Simulation summary

ordered GaTe<sub>0.25</sub>Se<sub>0.75</sub> (P3m1, #156) was studied in HSE06@PBE, where its calculated max. energy gap near E<sub>F</sub> equals 0.849 eV and its calculated gap between the highest occupied and lowest unoccupied levels equals 0.849 eV.

Within revPBE, a neutral S-on-Se antisite in Zn4Te2SeS (P-42m) (supercell size: 32 atoms) is found to have a calculated max. energy gap near E<sub>F</sub> of 1.099 eV and a calculated gap between the highest occupied and lowest unoccupied levels of 1.099 eV.

Measurements on ZrSiO4 (I41/amd) find a band gap of 7.1 eV (estimate from synchrotron-excited luminescence spectra). scheelite-type zirconium silicate was studied in PBEsol, where its calculated max. energy gap near E<sub>F</sub> equals 4.252 eV and its calculated gap between the highest occupied and lowest unoccupied levels equals 4.252 eV.

In experiments on undoped Sb2S3 (orthorhombic stibnite, Pnma), the band gap is 1.7 eV (single crystal, optical absorption). Within HSE06@PBE, the neutral v<sub>S</sub> defect (3-fold site) in antimony trisulfide (R-3m, #166) (biaxially strained by -0.5% in the (0001) plane, cell of 35 atoms) is found to have a calculated max. energy gap near E<sub>F</sub> of 0.711 eV and a calculated gap between the highest occupied and lowest unoccupied levels of 0.711 eV.

Within PBE0, a neutral Al vacancy (next to 4 P) in Al3P2As (P3m1) (24-atom cell) (remark: doubtful: the moment doesn't fit the electron count, so bands are partly filled on this k-mesh) is found to have a calculated max. energy gap near E<sub>F</sub> of 1.061 eV, a calculated gap between the highest occupied and lowest unoccupied levels of 0.000 eV, a total spin magnetic moment of the cell of 1.5 μB and a largest atomic spin magnetic moment of 0.303 μB.

Within AM05, the Cl<sub>O</sub> defect (next to 1 Ge and 2 Sn) in ordered Sn<sub>0.5</sub>Ge<sub>0.5</sub>O<sub>2</sub> (P2/c, #13) (1 in every 16 substituted) is found to have a calculated max. energy gap near E<sub>F</sub> of 0.855 eV and a calculated gap between the highest occupied and lowest unoccupied levels of 0.000 eV.

Within HSE06@PBE, a neutral Cd interstitial in Cd2SSe (P3m1) (36-atom cell) is found to have a calculated max. energy gap near E<sub>F</sub> of 0.947 eV and a calculated gap between the highest occupied and lowest unoccupied levels of 0.407 eV.

A neutral Ba vacancy in Li4BaP2 (I41/amd) (28-atom cell) was studied in PBEsol, where its calculated max. energy gap near E<sub>F</sub> equals 1.091 eV and its calculated gap between the highest occupied and lowest unoccupied levels equals 0.000 eV.

The Sb<sub>Bi</sub> defect (site 2 of 2) in AgBi<sub>3</sub>Na<sub>2</sub>S<sub>6</sub> (P-1, #2) (1 in every 6 substituted) was studied in AM05, where its calculated max. energy gap near E<sub>F</sub> equals 0.875 eV and its calculated gap between the highest occupied and lowest unoccupied levels equals 0.875 eV.

Within PBE, a neutral Se-on-Mo antisite in a sheet of MoSeTe (36-atom cell) (remark: doubtful) is found to have a calculated max. energy gap near E<sub>F</sub> of 0.581 eV.

The Si<sub>N</sub> defect (site 1 of 3) in AlInN<sub>6</sub>Sc<sub>4</sub> (C2, #5) (1 in every 24 substituted) was studied in B3LYP (remark: doubtful), where its calculated max. energy gap near E<sub>F</sub> equals 1.179 eV.

A Ti-on-Bi substitution in BiFe2AlO6 (R3) (site fraction 1/4) was studied in PBEsol, where its calculated max. energy gap near E<sub>F</sub> equals 0.464 eV and its calculated gap between the highest occupied and lowest unoccupied levels equals 0.000 eV.

Within PBE0, the neutral O<sub>i</sub> defect in zircon-type BNbO<sub>4</sub> (supercell of 36 atoms) is found to have a calculated max. energy gap near E<sub>F</sub> of 4.995 eV and a calculated gap between the highest occupied and lowest unoccupied levels of 4.995 eV.

GePbSi<sub>14</sub> (P-42m, #111) was studied in HSEsol, where its calculated max. energy gap near E<sub>F</sub> equals 0.496 eV and its calculated gap between the highest occupied and lowest unoccupied levels equals 0.496 eV.

Al<sub>6</sub>CN<sub>14</sub>Sc<sub>9</sub> (C2/m, #12) was studied in r²SCANh, where its calculated max. energy gap near E<sub>F</sub> equals 0.555 eV and its calculated gap between the highest occupied and lowest unoccupied levels equals 0.000 eV.

Al substituting for Si (site 1 of 5) in GeSi5N8 (Pm) (20% Al) was studied in PBE (remark: doubtful: the moment doesn't fit the electron count, so bands are partly filled on this k-mesh), where its calculated max. energy gap near E<sub>F</sub> equals 3.780 eV and its calculated gap between the highest occupied and lowest unoccupied levels equals 0.000 eV.

Within HSEsol, F substituting for O (site 5 of 6) in HfTi3O8 (Amm2) (12.5% F) is found to have a calculated max. energy gap near E<sub>F</sub> of 3.108 eV, a calculated gap between the highest occupied and lowest unoccupied levels of 0.495 eV, a total spin magnetic moment of the cell of 1 μB and a largest atomic spin magnetic moment of 0.450 μB.

Within PBE, the Pb<sub>P</sub> defect (site 1 of 2) in a sheet of AgBiP<sub>2</sub>S<sub>6</sub> (1 in every 6 substituted) is found to have a calculated max. energy gap near E<sub>F</sub> of 0.897 eV and a calculated gap between the highest occupied and lowest unoccupied levels of 0.000 eV.

N substituting for O (site 3 of 4) in CuGaW2O8 (P2) (3.12% N) was studied in PBE0 (remark: doubtful), where its calculated max. energy gap near E<sub>F</sub> equals 1.378 eV.

As<sub>2</sub>Ga<sub>4</sub>In<sub>3</sub>P<sub>5</sub> (Cm, #8) was studied in HSE06@PBE, where its calculated max. energy gap near E<sub>F</sub> equals 1.424 eV and its calculated gap between the highest occupied and lowest unoccupied levels equals 1.424 eV.

ordered Mg<sub>0.75</sub>Zn<sub>0.25</sub>O (P4/mmm, #123) ((001) biaxial strain, ε<sub>∥</sub> = +1.6%) was studied in LDA, where its calculated max. energy gap near E<sub>F</sub> equals 1.906 eV and its calculated gap between the highest occupied and lowest unoccupied levels equals 1.906 eV.

A neutral O vacancy (6-fold site) in RbNaH2O2 (Pm) (36-atom cell) was studied in HSE06@PBE, where its calculated max. energy gap near E<sub>F</sub> equals 3.549 eV and its calculated gap between the highest occupied and lowest unoccupied levels equals 3.549 eV.

As measured, BiBrCdO2 (alloy, I4/mmm) has a band gap of 2.76 eV (nanostructure, diffuse reflectance). The neutral v<sub>Cd</sub> defect in BiBrCdO<sub>2</sub> (P2<sub>1</sub>/m, #11) (supercell of 30 atoms) was studied in HSE06, where its calculated max. energy gap near E<sub>F</sub> equals 2.852 eV and its calculated gap between the highest occupied and lowest unoccupied levels equals 0.836 eV.

The neutral S<sub>Se</sub> defect (site 2 of 5) in MoS<sub>3</sub>Se<sub>5</sub>W<sub>3</sub> (P3m1, #156) (supercell of 36 atoms) was studied in HSE06@PBE, where its calculated max. energy gap near E<sub>F</sub> equals 1.022 eV and its calculated gap between the highest occupied and lowest unoccupied levels equals 1.022 eV.